With hybrid DFT (HSE06), we obtain for Sc3GaO [Pm-3m, cubic] (remark: doubtful: it includes the strain energy of another functional's geometry) an energy of formation of -1.6 eV per atom. Calculations on HgMoO4 [C2/c] with hybrid DFT (HSE06) yield a calculated band gap of 3.8 eV. With DFT-PBEsol, we obtain for In5AlAs2Sb4 [P3m1] (-2% biaxial strain in the (0001) plane) a volume of 31 Å³ per atom. With hybrid DFT (HSE06), we obtain for anatase titanium dioxide (+1.5% uniaxial strain along [100], other dimensions held) a calculated smallest direct gap of 3.921 eV. Experimentally, unstrained TiO2 (anatase, I41/amd) has a smallest direct gap of 3.5 eV. With OFR2, we obtain for CoNiTe4 [P2_1/c, monoclinic] a calculated band gap of 0.0 eV. With DFT (r2SCAN), we obtain for Ca3MgAs2N6 [P1, triclinic] (remark: doubtful) a hole mass (harmonic mean over directions) of 3.317 m_e. Calculations on calcium telluride [P6_3/mmc, hexagonal] with r²SCAN-L yield a volume of 32 Å³ per atom. As measured, CaTe (Fm-3m) has a volume of 31.93 Å³/atom (diffraction). With MACE-MPA-0 (machine-learned potential), we obtain for Hf3C2N [P-3m1] (remark: without LO-TO splitting) a top optical phonon of 576 cm⁻¹. Calculations on Nb3Ru6Mn2Fe [Immm] with DFT-PBEsol yield a net moment of 1.0 μB per atom. Calculations on LuBrI2 [P21/m] with DD-RSH-CAM+SOC yield a calculated band gap of 4.3 eV. With DFT (r2SCAN), we obtain for Cd3STe2 [C2, monoclinic] a density of 6.105 g/cm³, a mean distance to the nearest neighbour of 2.735 Å, a lattice constant a of 7.431 Å, a lattice constant b of 4.513 Å, a lattice constant c of 10.13 Å and a β of the conventional cell of 90.00 °. With BLYP, we obtain for FeIr2Al3 [P4/mmm, tetragonal] a net moment of 0.0 μB per atom. Calculations on Y2CuAu [Fm-3m, cubic] with DFT (r2SCAN) yield a density of 8.271 g/cm³, a mean distance to the nearest neighbour of 3.057 Å, a lattice constant a of 7.061 Å and a mean distance from the Au site to its 8 nearest neighbours of 3.057 Å. Calculations on FrCdCl3 [P63/mmc] with hybrid DFT (HSE06) (remark: doubtful) yield a hole mass (harmonic mean over directions) of 1.423 m_e. With PBEsol+SOC, we obtain for MoCo2 [Fd-3m, cubic] a net moment of 0.6 μB per atom. Calculations on Li4AgAu3Te4 [C2/m, monoclinic] with DFT-PBEsol yield a transverse speed of sound in a polycrystal of 1.079 km/s and an elastic Debye temperature of 123.8 K. Calculations on Ti4BO [P2/m, monoclinic] with MACE-MPA-0 (machine-learned potential) yield a volume of 13 Å³ per atom. With DFT (LDA), we obtain for carbon dioxide [P4_32_12, tetragonal] a calculated smallest direct gap of 6.690 eV. Calculations on VWRhNi [Pmmm, orthorhombic] with RPA@r²SCAN (remark: doubtful: it includes the strain energy of another functional's geometry) yield an energy of formation of -0.1 eV per atom. Calculations on Sr4GeSeI2 [P2/m, monoclinic] with DFT-PBEsol (remark: without LO-TO splitting) yield a top optical phonon of 169 cm⁻¹. With HSEsol, we obtain for Ge7Sb [R3m, rhombohedral] (remark: doubtful) a density of states within about 0.4 eV of the Fermi level of 0.290 states/eV per atom. With EAM (force field), we obtain for A15 Ta3Au [Pm-3n] (+0.5% biaxial strain in the (001) plane) (remark: without LO-TO splitting) a top optical phonon of 199 cm⁻¹. Calculations on CdPbF6 [R-3, rhombohedral] with PET-MAD-S 1.6 (machine-learned potential) yield an energy of formation of -2.3 eV per atom. Calculations on NbMo2 [P4/nmm, tetragonal] with LAK yield a calculated band gap of 0.0 eV.